DFT results

MgInPTe in #31 | HSEsol | theoretical direct gap E_g^dir 1.96 eV | density 4.32 g/cm^3 | energy above the convex hull of competing phases 49 meV/atom
dichromium pentoxide (Cr2O5) in #12 | hybrid DFT (HSE06) | theoretical direct gap E_g^dir 3.40 eV | density 2.89 g/cm^3
sodium metaperiodate (NaIO4) in #152 | DFT (PBE) | theoretical direct gap E_g^dir 2.70 eV
BeThF6 in #82 | PBE0 | theoretical direct gap E_g^dir 9.91 eV | density 4.74 g/cm^3
NiMn2Cl6 in #162 | DFT (PBE) | theoretical direct gap E_g^dir 1.02 eV
RbLi3TiO4 in #87 | hybrid DFT (HSE06) | theoretical direct gap E_g^dir 6.32 eV
LaB4N5 in #4 | hybrid DFT (HSE06) | theoretical direct gap E_g^dir 3.54 eV
NaMgP in #194 | hybrid DFT (HSE06) | theoretical direct gap E_g^dir 1.95 eV
BaCu2F6 in I422 | hybrid DFT (HSE06) | theoretical direct gap E_g^dir 4.58 eV | density 4.66 g/cm^3
MnB2O4 in #82 | hybrid DFT (HSE06) | theoretical direct gap E_g^dir 6.01 eV | density 3.84 g/cm^3
NaLi2P in #194 | hybrid DFT (HSE06) | theoretical direct gap E_g^dir 2.05 eV
Cs2CdI2Cl2 in #139 | hybrid DFT (HSE06) | theoretical direct gap E_g^dir 3.41 eV
K3Nb3O6(BO3)2 in #157 | hybrid DFT (HSE06) | theoretical direct gap E_g^dir 3.97 eV
AlSi3C4H in P-3m1 | hybrid DFT (HSE06) | theoretical direct gap E_g^dir 3.98 eV
Rb2CaTa2O7 in I4/mmm | hybrid DFT (HSE06) | theoretical direct gap E_g^dir 4.17 eV
CsMgCuC4 in #119 | hybrid DFT (HSE06) | theoretical direct gap E_g^dir 3.68 eV
CaIrO3-type magnesium metagermanate | hybrid DFT (HSE06) | theoretical direct gap E_g^dir 4.75 eV; vs lab value: MgGeO3 (Pbca): optical gap 5.68 eV (polycrystal, 295 K, diffuse reflectance)
HgIr2O4 in #227 | hybrid DFT (HSE06) | theoretical direct gap E_g^dir 1.21 eV
BaCa2Br6 in Pbcn | hybrid DFT (HSE06) | theoretical direct gap E_g^dir 5.76 eV
monopotassium sulfate (KHSO4) in #11 | r2SCAN+rVV10 | theoretical direct gap E_g^dir 6.38 eV
CrMoI2Cl4 in #43 | r2SCAN+U+rVV10 | theoretical direct gap E_g^dir 1.52 eV
NaBiCo2O6 in R3 | hybrid DFT (HSE06) | theoretical direct gap E_g^dir 1.06 eV
Na3GaH6 in Cc | hybrid DFT (HSE06) | theoretical direct gap E_g^dir 4.87 eV
TlBaBiF6 in #174 | HSEsol | theoretical direct gap E_g^dir 4.86 eV | theoretical E_g (with SOC) 4.37 eV | density 7.62 g/cm^3 | energy above the convex hull of competing phases 30 meV/atom
perovskite barium hafnium sulfide | hybrid DFT (HSE06) | theoretical direct gap E_g^dir 2.06 eV
Cs6K20NaF27 in #225 | hybrid DFT (HSE06) | theoretical direct gap E_g^dir 7.62 eV | density 3.11 g/cm^3
Pd(NO3)2 in P21/c | hybrid DFT (HSE06) | theoretical direct gap E_g^dir 3.54 eV
CsCu3O2 in #164 | hybrid DFT (HSE06) | theoretical direct gap E_g^dir 2.93 eV
NaTaWO6 in #74 | hybrid DFT (HSE06) | theoretical direct gap E_g^dir 4.44 eV
ZnO in F-43m | hybrid DFT (HSE06) | theoretical direct gap E_g^dir 2.43 eV; vs lab value: band gap 3.27 eV (zinc blende)
CaB2C4 in #38 | hybrid DFT (HSE06) | theoretical direct gap E_g^dir 0.33 eV
Mg2Te in #119 | hybrid DFT (HSE06) | theoretical direct gap E_g^dir 1.25 eV